NaScW2O8 (space group P2) / r2SCAN / density 6.56 g/cm³ / energy above competing phases 8 meV/atom / cohesive energy 6.33 eV/atom [measured: NaScW2O8 (P2/c): density 6.34 g/cm³ (single crystal)]
Ba8Mn13Pt3O40 (space group P2/m) / r2SCAN+U / theoretical band gap 0.8 eV
Hf2Ni2Sn (space group Pmn21) / r2SCAN / formation energy -0.5 eV/atom
CeNi2Sb2 (space group P4/nmm) / r2SCAN (remark: the magnetic order is undecided) / magnetic moment 0.0 μB/atom
CmPtAl (space group Pnma) / r2SCAN / volume 20 Å³/atom
Mn2NBr (space group P4/mmm) / r2SCAN+rVV10 / density 4.89 g/cm³ / energy above competing phases 366 meV/atom / cohesive energy 3.79 eV/atom
KCdAs (space group P4/nmm) / r2SCAN+rVV10 / shear modulus 18 GPa / Young's modulus 46 GPa
AcCuSn (space group P63/mmc) / r2SCAN / formation energy -0.6 eV/atom
ScAu4Sn4 (space group P3m1) / r2SCAN / shear modulus 17 GPa / Young's modulus 48 GPa
GdCo3NiB4 (space group Pmn21) / r2SCAN / volume 10 Å³/atom
Ba2YF7 (space group P-1) / r2SCAN / density 4.93 g/cm³ / cohesive energy 5.73 eV/atom
Gd2OsO7 (space group Cmcm) / r2SCAN / density 6.47 g/cm³ / energy above competing phases 21 meV/atom / cohesive energy 5.96 eV/atom
Te2Cl (space group C2/m) / r2SCAN+rVV10 / density 4.96 g/cm³ / cohesive energy 2.41 eV/atom [measured: Te2Cl (Pnma): density 5.08 g/cm³ (single crystal, X-ray density, X-ray diffraction)]
CaBeC (space group P4/nmm) / r2SCAN / density 2.34 g/cm³ / cohesive energy 4.61 eV/atom / states at Fermi level 0.26 per eV per atom
perite PbBiO2Cl / r2SCAN / theoretical band gap 2.6 eV [measured: optical gap 2.45 eV (at an unstated temperature, by diffuse reflectance, on a powder)]
MgAlCrO4 (space group Imma) / PBEsol+DMFT at 600 K / magnetic ions' share of the states at the poorer edge of the gap by DMFT, taken as 0 if there is no gap or a wide band sets it 82 % / mean lasting moment of the Cr atoms by DMFT 2.9 μB